First-principles data

DFT-r2SCAN predicts that rhombohedral Zn4Cu3Ag (R-3m, #166) has a volume per atom of 13.3 Å^3/atom.
DFT-r2SCAN gives a neutral missing rhodium atom (v_Rh) (next to 1 Co and 6 La) in rhombohedral La6Rh2CoPt (R3, #146) (vs. pure elements, 30 atoms/cell) a ΔEf of 1.58 eV.
HSE12s predicts that Cd3Zn5Se4Te4 (R3m) has a theoretical widest band gap in the vicinity of the Fermi level of 1.017 eV and a theoretical occupied-unoccupied gap of 1.017 eV.
r²SCAN+D3(BJ) predicts that InAlGaSe3 (Cm) has an electron effective mass of 0.29 m_0.
DFT-r2SCAN gives a substitutional aluminum impurity at the gallium site (Al_Ga) in tetragonal Pt2NiGa (P4/mmm, #123) (sublattice concentration 1/8) a density of states within about 0.4 eV of the Fermi energy of 0.527 states/eV per atom, a near-EF spin polarization of -46.55 % and a largest single-site spin moment (m_max) of 0.714 Bohr magnetons.
DFT-PBEsol gives orthorhombic HfNb2TiO8 (Imm2, #44) a lowest zone-center optical phonon frequency (negative if imaginary) of -55.77 1/cm.
Measurements on MnCu2Al (Fm-3m) find an ordered moment of 3.7 μB (for Mn, 77 K, neutron diffraction). r²SCAN+SOC gives L21 MnCu2Al a density of states within about 0.2 eV of the Fermi energy of 0.288 states/eV per atom, a largest single-site spin moment (m_max) of 3.729 Bohr magnetons and a maximum absolute local orbital moment of 0.004 Bohr magnetons.
DFT-PBEsol gives a neutral Ni vacancy (next to 4 Cr and 8 Ni) in CrNi6Sb (P4/mmm) (32-atom cell) a density of states within about 0.4 eV of the Fermi energy of 1.036 states/eV per atom, a near-EF spin polarization of 36.64 %, a net magnetic moment of the simulation cell (spin only) of 8.942 Bohr magnetons and a largest single-site spin moment (m_max) of 1.876 Bohr magnetons.
DFT-PBEsol predicts that the (100) surface of Cs2SbOF5 (I4mm) (9.5 Å film) has a theoretical direct gap Eg,dir of 3.110 eV.
DFT-PBEsol gives a substitutional tin impurity at the gallium site (Sn_Ga) (4-fold site) in orthorhombic Ca2AgGa3Ge4 (C222, #21) (sublattice concentration 1/9) a density of states within about 0.4 eV of the Fermi energy of 0.322 states/eV per atom.
DFT-r2SCAN gives triclinic MoWIn2O8 (P-1, #2) an energy of mixing ΔE_mix (reference states: WInO4 and MoInO4, both in space group P21/c) of -42.09 meV/atom.
r²SCAN+SOC predicts that a substitutional tin impurity at the titanium site (Sn_Ti) in D019 Ti3In (sublattice concentration 1/18) has a density of states within about 0.4 eV of the Fermi energy of 1.097 states/eV per atom.